crystal & space group & system & measured & theory & remark & result \\
\hline
YInSi2O7 & C2 & - & - & GGA-PBEsol & - & bulk modulus B_0 146 GPa \\
trigonal Al2GaZn2 & P-3m1, #164 & - & - & optB88-vdW & - & DOS within ~0.2 eV of E_F 0.362 states/eV per atom \\
orthorhombic Ta3N5 & - & +2.25% biaxial strain in the (010) plane, other dimensions held & - & HISS+SOC & - & calculated band gap 2.7 eV \\
trigonal ordered Hf0.2Zr0.8S0.6Se1.4 & P3m1, #156 & +1% uniaxial strain along [11-20] & - & rVV10 & without LO-TO splitting & highest Γ-point phonon frequency 302 cm-1 \\
hexagonal ZnHf4C2P & P-6m2, #187 & - & - & GGA-PBEsol & - & bulk modulus B_0 150 GPa \\
orthorhombic VAl3Fe6Si2 & Cmmm, #65 & - & - & DFT-LDA & doubtful: it includes the strain energy of another functional's geometry & E_form -0.6 eV/atom \\
tetragonal CuCo2Hf3 & P4/mmm, #123 & - & - & SevenNet-l3i5 (machine-learned potential) & - & elastic stiffness c11 143.8 GPa; elastic stiffness c12 96.80 GPa; elastic stiffness c13 110.1 GPa; elastic stiffness c33 162.9 GPa; elastic stiffness c44 -7.70 GPa \\
Tl3Ga3SeS2Te3 & P1 & at 1 GPa & - & PET-OMAD-S+D3(BJ) (machine-learned potential) & - & minimum optical phonon frequency ω_min at the Γ point (imaginary modes negative) 31.74 cm-1 \\
tetragonal CuPt2W & P4/mmm, #123 & - & - & HSE & without LO-TO splitting & highest Γ-point phonon frequency 213 cm-1 \\
bcc Ta & - & - & volume 18.01 Å³/atom (diffraction) & DFT-LDA & - & mean atomic volume 17 A^3/atom \\
rhombohedral ordered Sn0.875Si0.125 & R3m, #160 & +0.75% biaxial strain in the (11-20) plane & - & GGA-PBEsol & - & mean atomic volume 33 A^3/atom \\
monoclinic Sn3Ba2O8 & C2/m, #12 & +0.75% biaxial strain in the (001) plane & - & HSE & - & minimum optical phonon frequency ω_min at the Γ point (imaginary modes negative) 97.55 cm-1 \\
AuSnBi & F-43m & - & - & OFR2 & - & mean atomic volume 26 A^3/atom \\
tetragonal Rh3Sc2Ca & P4/mmm, #123 & - & - & GGA-PBEsol & without LO-TO splitting & highest Γ-point phonon frequency 301 cm-1 \\
Pb3C2Ge & Cm & - & - & DFT-LDA & - & calculated band gap 0.0 eV \\
orthorhombic ZrGeO4 & Cmmm, #65 & - & ZrGeO4 (I41/a): bulk modulus 238 GPa & PET-OMAD-S (machine-learned potential) & - & bulk modulus B_0 215 GPa \\